{"formula": "Sr2H3Br", "sg": "P-3m1", "xc": "HSE06 hybrid DFT", "theoretical electronic band gap [eV]": 3.03}
{"formula": "PbBa2B6O12", "sg": "R-3", "xc": "HSE06 hybrid DFT", "theoretical electronic band gap [eV]": 5.35}
{"formula": "Ce4H7N7", "sg": "Cm", "xc": "HSE06 hybrid DFT", "theoretical electronic band gap [eV]": 2.59}
{"formula": "Al2Ba", "sg": "P4/nmm", "xc": "r2SCAN meta-GGA", "theoretical electronic band gap [eV]": 0.00}
{"formula": "chalcopyrite ZnSiSb2", "xc": "DD-RSH-CAM with spin-orbit coupling", "theoretical electronic band gap [eV]": 0.91}
{"formula": "Be71Cd", "sg": "P-62m", "xc": "r2SCAN meta-GGA", "theoretical electronic band gap [eV]": 0.00}
{"formula": "ScBaKSi2O7", "sg": "P2_1/m", "xc": "r2SCAN meta-GGA", "theoretical electronic band gap [eV]": 5.50}
{"formula": "dhcp lanthanum", "xc": "DFT (PBE)", "theoretical electronic band gap [eV]": 0.00, "observed": "band gap 0 eV (a metal, no gap)"}
{"formula": "RbCaI3", "sg": "Pnma", "xc": "HSE06 hybrid DFT", "theoretical electronic band gap [eV]": 4.53}
{"formula": "TiFeSb", "sg": "F-43m", "xc": "r2SCAN meta-GGA", "theoretical electronic band gap [eV]": 0.00}
{"formula": "NaAs4O6I", "sg": "P6/mmm", "xc": "HSE06 hybrid DFT", "theoretical electronic band gap [eV]": 3.62}
{"formula": "SnRh", "sg": "Pnma", "xc": "DFT (PBEsol)", "theoretical electronic band gap [eV]": 0.00}
{"formula": "NaInBr2", "sg": "R-3m", "xc": "HSE06 hybrid DFT", "theoretical electronic band gap [eV]": 2.87}
{"formula": "KSi2H", "sg": "P3m1", "xc": "HSE06 hybrid DFT", "theoretical electronic band gap [eV]": 2.36}
{"formula": "Sn6Cu3Rh8", "sg": "R-3", "xc": "DFT (PBEsol)", "theoretical electronic band gap [eV]": 0.00}
{"formula": "calcium ferrite-type TiScNaO4", "xc": "DD-r2SCANH", "theoretical electronic band gap [eV]": 4.92}
{"formula": "BeLiN", "sg": "P2_1/c", "xc": "HSE06 hybrid DFT", "theoretical electronic band gap [eV]": 3.22}
{"formula": "ScCuS2", "sg": "P3m1", "xc": "r2SCAN+rVV10", "theoretical electronic band gap [eV]": 1.06, "observed": "band gap 1.8 eV (optical absorption)"}
{"formula": "Sn2Rb2O3", "sg": "I2_13", "xc": "HSE06 hybrid DFT", "theoretical electronic band gap [eV]": 2.12}
{"formula": "cesium nitrite (CsNO2)", "sg": "Cm", "xc": "HSE06 hybrid DFT", "theoretical electronic band gap [eV]": 4.50}
{"formula": "indium oxyfluoride (InOF)", "sg": "Fddd", "xc": "HSE06 hybrid DFT", "theoretical electronic band gap [eV]": 3.18}
{"formula": "Cu2Tl2SiS4", "sg": "Ccce", "xc": "HSE06 hybrid DFT", "theoretical electronic band gap [eV]": 1.71}
{"formula": "MgCd4Cl10", "sg": "R-3m", "xc": "G0W0 with spin-orbit coupling", "theoretical electronic band gap [eV]": 6.09}
{"formula": "Tl2ICl", "sg": "P4/mmm", "xc": "HSE06 hybrid DFT", "theoretical electronic band gap [eV]": 2.33}